Computed values

compound; space group; system; observed; theory; result
EuAl2S4; Cccm; -; -; DFT (r2SCAN); "shear modulus G 27 GPa; Young's modulus (Y) 66 GPa"
YPtSb; F-43m; -; volume 23.05 Å³/atom (diffraction); DFT (r2SCAN); mean atomic volume 23.8 A^3/atom
TaCuS₃; Pnma, no. 62; (1 0 3) slab; -; DFT (r2SCAN); specific surface energy 0.27 J/m²
Rh₆Tb₂Si; Fm3̄m, no. 225; -; -; DFT (r2SCAN); ΔHf -0.82 eV per atom
stannite HgCu₂GeTe₄; -; temperature: 300; -; hybrid DFT (HSE06); "4ph share of the total scattering rate of heat-carrying phonons at 300 K (HSE06 phonon BTE) 18.4 %; phonon mean free path at 50% cumulative lattice thermal conductivity at 300 K (BTE, HSE06) 109.2 nm"
ZnBeSe2; I-42d; -; -; DFT (r2SCAN); "mass per unit volume 4.87 g/cm³; energy above the lowest-energy combination of other phases 10 meV/atom; crystal binding energy relative to isolated atoms 3.47 eV per atom"
InBi₃S₆; R3m, no. 160; -; -; r²SCAN's bands fitted to HSE06's (with spin-orbit coupling); input bandgap (HSE06+SOC) 0.81 eV
Sn₂Li₂S₃; C2/m, no. 12; -; -; r²SCAN+rVV10; magnetic moment per atom 0.00 μ_B/atom
InBiTe; Pnma, no. 62; -; -; DFT (r2SCAN); r2SCAN Boltzmann-transport lattice thermal conductivity κl along the best-conducting direction at 300 K 4.40 W/m-K
Sc₄MgS₇; Cm, no. 8; (0 1 0) slab; -; r²SCAN+rVV10; specific surface energy 1.21 J/m²
InSc₂Te; R3̄m, no. 166; -; -; DFT (r2SCAN); mean atomic volume 25.2 A^3/atom
Sb3OSe3; P63/m; -; -; r²SCAN+rVV10; "mass per unit volume 5.62 g/cm³; energy above the lowest-energy combination of other phases 139 meV/atom; crystal binding energy relative to isolated atoms 3.15 eV per atom; DOS at the Fermi level 0.20 per eV per atom"
DySb; Fm3̄m, no. 225; -; -; DFT (r2SCAN); "mass per unit volume 7.98 g/cm³; energy above the lowest-energy combination of other phases -303 meV/atom; DOS at the Fermi level 0.11 per eV per atom"
Pt₂B; P6₃/mmc, no. 194; -; -; rev-vdW-DF2; ΔHf -0.17 eV per atom
AlGa₃N₄; Cm, no. 8; -; -; B3LYP; static dielectric constant 9.4
Bi₂SeS₂; Pnma, no. 62; (1 0 0) slab; -; r²SCAN+rVV10; specific surface energy 0.26 J/m²
In₂PbS₄; Pnma, no. 62; (3 0 2) slab; -; r²SCAN+rVV10; specific surface energy 0.61 J/m²
Ti₃LiO₆; C2/m, no. 12; -; -; DFT (r2SCAN); mean atomic volume 10.4 A^3/atom
TiBi₂O₅; Cmc2₁, no. 36; -; -; r²SCANh; static dielectric constant 32.7
CrBeLa₃S₇; P6₃, no. 173; (0001) slab; -; DFT (r2SCAN); specific surface energy 0.67 J/m²
Ga₃Ca₂Ge; Pmm2, no. 25; -; -; DFT (r2SCAN); "width of the photon-energy interval showing hyperbolic behaviour 0.00 eV; C*ab 9; lightness index L* 75.6; a* value -9; b* component in CIE L*a*b* color space 2; minimum principal-axis plasma energy ħω_p,min 3.25 eV"
CuMgGaTe3; C2221; temperature: 300; -; Boltzmann equation in r²SCAN+rVV10; "isotropic average of the lattice thermal conductivity tensor at 300 K (Boltzmann transport, r2SCAN meta-GGA) 7.01 W/m-K; lowest directional κL at 300 K (r2SCAN, phonon BTE) 4.91 W/m-K; anisotropy factor κ_lat(max)/κ_lat(min) at T = 300 K from the BTE with the r2SCAN meta-GGA 1.69; mean relative phonon linewidth at 300 K (dispersion-corrected r2SCAN) 1.2 %; relative coherence contribution to the lattice thermal conductivity at 300 K (BTE, r2SCAN) 1.41 %"
Ga₂Zn₃Se₆; Cm, no. 8; -; -; hybrid DFT (HSE06); "computed Eg (direct) 2.16 eV; computed band gap in the presence of spin-orbit coupling 2.07 eV; mass per unit volume 5.03 g/cm³; energy above the lowest-energy combination of other phases 20 meV/atom"
In₂PdSr; Cmcm, no. 63; -; -; DFT (r2SCAN); "mass per unit volume 7.11 g/cm³; energy above the lowest-energy combination of other phases -28 meV/atom; crystal binding energy relative to isolated atoms 3.37 eV per atom; DOS at the Fermi level 0.40 per eV per atom"